First-principles data

ordered Na2S0.5Se0.5 (P4/mmm) (biaxial ε_∥ = +1%, (001) plane) was studied in GW (G0W0 from PBE), where its calculated band gap equals 3.9 eV.
Within GW (G0W0 from PBE), rutile TiO2 (P42/mnm) (+2.4% biaxial strain in the (001) plane) is found to have a calculated band gap of 3.2 eV. When unstrained TiO2 (rutile, P42/mnm) is measured, the band gap is 3.0 eV (bulk).
cubic PbTiO3 (Pm-3m) was studied in GW (G0W0 from PBE), where its calculated band gap equals 2.8 eV.
Within HSE06@PBE, ordered Ga0.5Al0.5As (Cm) (ε_[100] = +1.5%, uniaxial) is found to have a calculated band gap of 1.7 eV.
Within HSE06@PBE, BAlN2 (P3m1) is found to have a calculated band gap of 5.3 eV.
SnPSe3 (C2/m) was studied in WC, where its calculated band gap equals 0.3 eV. When SnPSe3 (Pc) is measured, the band gap is 2.0 eV (77 K).
Within r2SCAN+rVV10, CrAgS2 (R3m) is found to have a calculated band gap of 1.1 eV.
Within PBE, Ge3Si (P3m1) (-1.5% uniaxial strain along [0001]) is found to have a calculated band gap of 0.0 eV.
Mo2Zr3N5 (R-3m) (biaxial ε_∥ = -1%, (0001) plane) was studied in optB88-vdW, where its calculated band gap equals 0.0 eV.
Within PBE, NiCo3Si8 (C2/m) (ε_[001] = -3.6%, uniaxial) is found to have a calculated band gap of 0.0 eV.
Within PBE+D3, B2AlP2As (P3m1) (+2.4% uniaxial strain along [0001], other dimensions held) is found to have a calculated band gap of 0.5 eV.
Al2GaP3 (P3m1) (biaxial ε_∥ = -1.6%, (0001) plane) was studied in LDA, where its calculated band gap equals 1.2 eV.